First-principles data

According to PBE+D3, Ni3S2 in R32 (remark: D3 may have made this false) has a longitudinal sound speed cl of 5.93 km s⁻¹, a transverse speed of sound of 3.10 km s⁻¹ and a ΘD of 437 K. Experimentally, Rb4Ge(P2S6)2 (C2/c) has a volume of 27.35 Å³/atom (293 K, diffraction). According to revTPSS, Rb4Ge(P2S6)2 in No. 15 has a mean atomic volume of 29.8 Å³/atom. At the HSE level, ICl in P21/c (remark: it relaxed far from the starting structure) shows a unit cell dimension a of 13.195 Å, a b of 4.998 Å, a unit-cell parameter c of 11.829 Å and a β angle of 112.72 °. Experiment gives CaCl2 (Pnnm) a volume of 28.09 Å³/atom (diffraction). According to RPBE, hydrophilite (calcium chloride) has a mean atomic volume of 30.9 Å³/atom. In experiments on NbAl3 (I4/mmm), a = 3.845, c = 8.601 Å (diffraction). According to DFT-LDA, D022 NbAl3 in I4/mmm has a unit cell dimension a of 3.793 Å and a unit-cell parameter c of 8.509 Å. In experiments on MgSiP2 (I-42d), the band gap is 2.03 eV (chalcopyrite, 298 K, pseudodirect, E perpendicular to c, photoconductivity). According to GLLB-SC, chalcopyrite magnesium silicon phosphide (r2SCAN-optimized structure) has a calculated minimum direct energy gap of 2.48 eV. Experiment gives EuO (Fm-3m) a saturation moment per atom of 3.5 μB (cubic). At the HSE06+D3 level, rock-salt europium monoxide shows a magnetic moment per atom of 3.50 μB per atom. When FeSb2O4 (P42/mbc) is measured, the volume is 15.58 Å³/atom (diffraction). At the r2SCANh level, FeSb2O4 in P42/mbc shows a mean atomic volume of 15.7 Å³/atom. In the lab, PbF2 (Fm-3m) shows an electronic permittivity of 2.9 (fluorite, approximate value). At the GGA-PBEsol level, beta-lead fluoride shows an optical dielectric constant of 3.40. According to PBE+D3, molybdenum tribromide in No. 59 has a calculated minimum direct energy gap of 1.34 eV. At the GGA-PBE level, PdH in Fm-3m shows a shear modulus (isotropic average) of 37.4 GPa, an effective isotropic Young modulus Y of 105 GPa, a polycrystalline Poisson's ratio ν of 0.400, a second-order elastic constant C11 of 199 GPa, a second-order elastic constant C12 of 163 GPa and a second-order elastic constant C13 of 163 GPa. At the DFT-LDA level, half-Heusler HfPtSn shows a formation energy per atom of -1.01 eV atom⁻¹. At the optB86b-vdW level, lithium gadolinium fluoride in No. 88 shows a unit cell dimension a of 5.227 Å and a unit-cell parameter c of 10.981 Å. In experiments on YbS (Fm-3m), the zone-centre TO phonon is 203 cm⁻¹ (77 K, IR). According to optB88-vdW, NaCl-type ytterbium monosulfide has a TO(Γ) frequency of 222 cm^-1. In the lab, Ba6Ge25 (P4132) shows a = 14.563 Å (298 K, XRD). At the PBE0 level, Ba6Ge25 in P4132 shows a unit cell dimension a of 14.627 Å. In the lab, Cr5B3 (I4/mcm) shows a volume of 9.18 Å³/atom (diffraction). According to PBE0, Cr5B3 in No. 140 has a mean atomic volume of 9.3 Å³/atom. Experimentally, TiAg (P4/mmm) has a volume of 17.17 Å³/atom (diffraction). According to SCAN, B11 TiAg has a mean atomic volume of 16.9 Å³/atom. When SrCN2 (R-3m) is measured, the volume is 17.12 Å³/atom (293 K, diffraction). According to BEEF-vdW, beta-strontium cyanamide has a mean atomic volume of 17.8 Å³/atom. When RuGa (Pm-3m) is measured, the formation enthalpy is -70.8 kJ/mol (powder, high-temperature direct synthesis calorimetry). According to DFT-LDA, CsCl-type RuGa has a formation energy per atom of -0.30 eV atom⁻¹. According to PBE+D3, Ba3InS4Cl in No. 140 has a calculated bandgap energy of 2.80 eV. Experimentally, PbBrF (P4/nmm) has a volume of 22.10 Å³/atom (diffraction). At the GGA-PBE level, PbBrF in P4/nmm shows a mean atomic volume of 24.6 Å³/atom. According to r2SCAN+D4, Ba2YCu3O7 in Pmmm (remark: in its own antiferromagnetic order) has a magnetic moment per atom of 0.00 μB per atom. According to HISS, CaMg2Bi2 in No. 164 (structure relaxed with r2SCAN+rVV10) has a calculated bandgap energy of 1.41 eV. At the HSEsol level, gadolinium scandate in No. 62 shows a m_spin(Gd) of 6.86 Bohr magnetons.